Computed values

When 3R-CaGe2 [R-3m] is calculated with DFT (PBEsol), the DOS near E_F (about ±0.2 eV) is 0.180 states/eV per atom, the Fermi velocity averaged over the Fermi surface is 4.567 10⁵ m/s, the isotropically averaged Drude plasma energy is 2.247 eV, the Drude plasma frequency for light polarized along c is 2.735 eV, the (ρλ)_avg over directions is 52.72 10⁻¹⁶ Ω m² and the ab-plane ρ × λ is 62.05 10⁻¹⁶ Ω m². When NiCu2Hg [P4/mmm] is calculated with DFT-LDA, the lowest optical-branch frequency at the BZ center (negative for an imaginary mode) is 106.5 cm⁻¹. We ran HSE06@PBE on cubic BAs [F-43m] (at 6 GPa) and found that its calculated bandgap energy is 1.80 eV. As measured, BAs (zincblende, F-43m) at ambient pressure has a band gap of 1.82 eV. We ran r2SCAN+rVV10 on ZrCu2Zn [Fm-3m] and found that its V/N is 14.5 A^3/atom. In the lab, it shows a volume of 14.75 Å³/atom (diffraction). We ran GFN1-xTB (tight binding) on gamma-CuI and found that its hole eff. mass (directional harmonic avg.) is 0.826 mₑ. As measured, CuI (F-43m) has a hole mass of 1.4 m_e (from emission band temperature shift, exciton-electron collision emission). We ran DFT (PBEsol) on c-BN (-1% biaxial strain parallel to (111)) and found that its cell parameter a is 3.585 angstrom, its volumetric mass density is 3.578 g cm⁻³, its nearest-neighbor distance averaged over all atoms is 1.549 angstrom, its shortest B–neighbor distance in the first coordination shell is 1.549 angstrom, its longest B–X distance (X = first-shell neighbor) is 1.563 angstrom and its strain along the (111) plane normal is 0.160 %. In the lab, BN (zinc blende, F-43m) shows a = 3.615 Å (high-pressure form). In the lab, unstrained BN (zincblende, F-43m) shows a density of 3.45 g/cm³ (experimental, not X-ray). When TiMoGe [R3m] is calculated with DFT (PBEsol), the calculated bandgap energy is 0.00 eV. When rock-salt HfN [Fm-3m] is calculated with DFT (PBEsol), the cell parameter a is 4.501 angstrom, the volumetric mass density is 14.02 g cm⁻³, the nearest-neighbor distance averaged over all atoms is 2.251 angstrom and the mean interatomic distance between hafnium and its 6 nearest neighbouring atoms is 2.251 angstrom. As measured, HfN (Fm-3m) has a = 4.524 Å (B1 (NaCl)) and a density of 13.8 g/cm³.